compound  space group  method  theoretical band-gap energy [eV]  lab value
ScGe2NbO6  Amm2, No. 38  DFT-LDA  2.8  -
LuKS2  P-3m1, No. 164  CAM-B3LYP  6.3  LuKS2 (R-3m): optical gap = 4.03 eV (at room temperature, by photoluminescence excitation, on Eu-doped single-crystalline platelets)